When a Ge atom occupying a S lattice site (GeS) in stannite-type Cu$_2$CdSnS$_4$ (1 in every 16 substituted) is calculated with r2SCAN meta-GGA, the ΔE$_{sub}$ is 2.59 eV.

We ran HSE06 hybrid DFT on a neutral Ti interstitial in Ti2ZnO (P21/m) (32-atom cell, from the pure elements) (remark: doubtful: it includes the strain energy of another functional's geometry) and found that its formation energy is 1.88 eV.

We ran optPBE-vdW on HgIn$_2$PbICl$_3$ (Cm) (remark: doubtful: it includes the strain energy of another functional's geometry) and found that its ΔH$_{mix}$ relative to HgIn$_2$PbCl$_4$ (C2/m) and HgIn$_2$PbI$_4$ (C2/m) is 4.649 meV/atom.

When the neutral Th vacancy (VTh) (next to 1 N and 3 O) in Th$_2$NAsO (P3m1) (30-atom supercell, referenced to the pure elements) is calculated with SevenNet-l3i5 (machine-learned potential), the formation energy is 6.29 eV.

When a sheet of Hf2SnS5Se is calculated with vdW-DF3-opt2, the computed widest gap in the density of states around E$_F$ is 0.781 eV and the computed HOMO-LUMO gap is 0.781 eV.

When HfCrFeAl (110) (F$\bar{4}$3m) (4.3 Å thick film) is calculated with r2SCAN meta-GGA, the maximum spin magnetic moment on a single atom is 3.493 Bohr magnetons.

We ran mBEEF on Zr substituting for Y in La2YSnN (P2/m) (1 in 6) and found that its N(E) within ~0.4 eV of E$_F$ is 0.737 states/eV per atom.

We ran DFT (PBEsol) on ScPdIn$_5$ (P4/mmm) and found that its N(E) within ~0.4 eV of E$_F$ is 0.404 states/eV per atom.

When KLi$_2$F$_3$ (100) (I4/mmm) (3.8 Å thick film) is calculated with HSE06 hybrid DFT, the mean nearest-neighbor separation is 1.952 Å, the extent of the slab's atomic coordinates along the surface normal is 2.013 Å and the minimum nearest-neighbour distance is 1.793 Å.

We ran DFT (PBEsol) on MnCo$_4$Al$_5$ (101) (P4/mmm) (11.1 Å thick film) and found that its E$_{surf}$ is 2.96 J/m2.

We ran optB88-vdW on Co$_2$AuCuSn$_4$ (10$\bar{1}$0) (P$\bar{3}$m1) (10.5 Å thick film) (remark: doubtful: it includes the strain energy of another functional's geometry) and found that its E$_{surf}$ is 1.00 J/m2.

We ran r2SCAN meta-GGA on TaVN (Cm) and found that its N(E) within ~0.4 eV of E$_F$ is 0.495 states/eV per atom.

When MoVC$_2$ (10$\bar{1}$0) (P$\bar{3}$m1) (12.4 Å thick film) is calculated with r2SCAN meta-GGA, the mean nearest-neighbor separation is 2.087 Å, the extent of the slab's atomic coordinates along the surface normal is 11.19 Å and the minimum nearest-neighbour distance is 1.984 Å.

We ran r2SCAN meta-GGA on Cs$_2$KHSe$_2$O$_8$ (C2/m) and found that its atomic volume is 18.3 Å^3/atom.

We ran HSE06 hybrid DFT on a (001) film of CaMgS2 (about 8 Å thick (on the ordered crystal's own axes)) and found that its computed direct band gap is 4.194 eV.

When the (100) surface of ZrCuGeAs (P4/nmm) (9.2 Å film) is calculated with PET-OMat-S (machine-learned potential), the E$_{surf}$ is 1.38 J/m2.

We ran vdW-DF-C09 on Sr$_2$P$_2$O$_7$ (110) (C2/m) (11.4 Å thick film) and found that its computed direct band gap is 4.529 eV.

We ran r2SCAN meta-GGA on α-Cu$_3$V$_2$O$_8$ (001) (12.1 Å thick film) and found that its EA is 6.13 eV.

When a Ni atom occupying a Se lattice site (NiSe) (3-fold site) in Bi$_2$Se$_3$O$_{10}$ (C2/c) (1 in every 6 substituted) is calculated with DFT (PBEsol), the ΔE$_{sub}$ is 3.26 eV.

We ran HSE06 hybrid DFT on orthorhombic MoTiV2O8 (001) (Immm, No. 71) (slab thickness = 9.8 Å) (remark: doubtful) and found that its EA is 5.24 eV.

We ran TM on clinopyroxene CaFeGe$_2$O$_6$ and found that its N(E) within ~0.4 eV of E$_F$ is 0.184 states/eV per atom, its spin polarization near the Fermi level is -95.48 % and its maximum spin magnetic moment on a single atom is 3.609 Bohr magnetons. In experiments on CaFeGe2O6 (C2/c), the ordered moment is 4.4 μB (for Fe, 4 K, neutron powder diffraction).

We ran HSE06 hybrid DFT on Sn substituting for Al in Rh3CuAl2 (P4/mmm) (1 in 8) and found that its ΔE$_{sub}$ is 1.45 eV.

We ran r2SCAN meta-GGA on a neutral Bi-on-Br antisite defect (BiBr) in a sheet of BiSeBr (36-atom supercell, referenced to the pure elements) and found that its formation energy is 2.92 eV.

We ran r2SCAN meta-GGA on an Ag atom occupying a Ni lattice site (AgNi) (site 2 of 2) in Ni$_6$ZnSn (P$\bar{6}$m2) (1 in every 18 substituted) and found that its lattice parameter along the a axis is 5.180 Å, its c-axis length is 4.151 Å, its average nearest-neighbor distance at the 12-coordinate dopant site is 2.631 Å and its relative change in volume per atom is 2.493 %.